| compound | symmetry | system | experimental value | theory | remark | result |
|---|---|---|---|---|---|---|
| C4H8N10O8 | P-1 | at 3 GPa | C4H8N10O8 (P-1) at ambient pressure: volume 9.79 Å³/atom (296 K, diffraction) | r2SCAN+D3(BJ) | - | volume 8 Å³ per atom |
| La₂Cu₂O₅ | Pbam, no. 55 | -1.2% (001) biaxial strain | - | PBEsol+DMFT | - | calculated band gap 1.0 eV |
| CdGe₂O₅ | P1̄, no. 2 | - | - | PBEsol+D3(BJ) | doubtful: it includes the strain energy of another functional's geometry | formation energy -1.6 eV per atom |
| Al2GaP2As | Imm2 | - | - | DFT (PBEsol) | - | calculated band gap 1.3 eV |